Calculated properties

In experiments on undoped LiInSe2 (Pna21), the band gap is 2.83 eV (300 K, UV-vis-NIR transmission).
Task: estimate the DFT-PBE result for a neutral Li-on-In antisite defect in orthorhombic LISe in Pna2₁ (supercell of 32 atoms) (remark: doubtful: the moment doesn't fit the electron count, so bands are partly filled on this k-mesh).
Answer: calculated largest E_g near the Fermi energy 1.623 eV and calculated highest occupied to lowest unoccupied eigenvalue gap 0.000 eV

When CdCl2 (R-3m) is measured, the band gap is 6.4 eV (single crystal, near-normal-incidence reflectance).
Q: What does r²SCAN+D3(BJ) give for rhombohedral cadmium(II) chloride in R3̄m?
A: The calculated largest E_g near the Fermi energy is 4.161 eV and the calculated highest occupied to lowest unoccupied eigenvalue gap is 4.161 eV.

Task: estimate the PBE0@PBE result for a neutral Se-on-Te antisite defect in trigonal ordered WSSe₀.₅Te₀.₅ in P3m1 (supercell of 24 atoms).
Answer: calculated largest E_g near the Fermi energy 1.716 eV and calculated highest occupied to lowest unoccupied eigenvalue gap 1.716 eV

As measured, Ge0.3Si0.7 (alloy, amorphous) has an optical gap of 1.5 eV (film, hydrogenated (a-SiGe:H), Tauc plot).
Q: What does HSE03 give for a neutral Si-on-Ge antisite defect (next to 4 Ge) in rhombohedral ordered Ge₀.₃Si₀.₇ in R3m (supercell of 40 atoms)?
A: The calculated largest E_g near the Fermi energy is 0.841 eV and the calculated highest occupied to lowest unoccupied eigenvalue gap is 0.841 eV.

Task: estimate the DFT-PBEsol result for Sb substituting for Sn in SnSi4C5 in P3m1 (1 in 7).
Answer: calculated largest E_g near the Fermi energy 0.879 eV and calculated highest occupied to lowest unoccupied eigenvalue gap 0.000 eV

Q: What does TASK give for a neutral H vacancy in tetragonal Sr₂H₂ClBr in P4mm (supercell of 24 atoms)?
A: The calculated largest E_g near the Fermi energy is 3.318 eV and the calculated highest occupied to lowest unoccupied eigenvalue gap is 2.052 eV.

Q: What does HSEsol give for trigonal Ga₂AlP₃ in P3m1?
A: The calculated largest E_g near the Fermi energy is 2.175 eV and the calculated highest occupied to lowest unoccupied eigenvalue gap is 2.175 eV.

Q: What does DFT-PBEsol give for a neutral O vacancy (next to 1 Nb and 2 Ta) in monoclinic TaNbO₅ in Pm (supercell of 28 atoms)?
A: The calculated largest E_g near the Fermi energy is 1.773 eV and the calculated highest occupied to lowest unoccupied eigenvalue gap is 0.049 eV.

Task: estimate the DFT-PBEsol result for a Sb atom occupying a Te lattice site in tetragonal ordered Mg₀.₅Cd₀.₅Te in P4̄m2 (1-in-16 replacement).
Answer: calculated largest E_g near the Fermi energy 1.251 eV and calculated highest occupied to lowest unoccupied eigenvalue gap 0.000 eV

Task: estimate the vdW-DF-cx result for rhombohedral GST-124 in R3m.
Answer: calculated largest E_g near the Fermi energy 0.229 eV and calculated highest occupied to lowest unoccupied eigenvalue gap 0.229 eV

Q: What does r²SCAN+D4 give for a neutral In interstitial in monoclinic In₅BN₆ in Cm (supercell of 36 atoms)?
A: The calculated largest E_g near the Fermi energy is 0.319 eV and the calculated highest occupied to lowest unoccupied eigenvalue gap is 0.000 eV.

Task: estimate the hybrid DFT (HSE06) result for a neutral Te-on-Se antisite defect in a sheet of ordered In₀.₅Ga₀.₅Se₀.₅Te₀.₅ (supercell of 36 atoms).
Answer: calculated largest E_g near the Fermi energy 2.289 eV and calculated highest occupied to lowest unoccupied eigenvalue gap 2.289 eV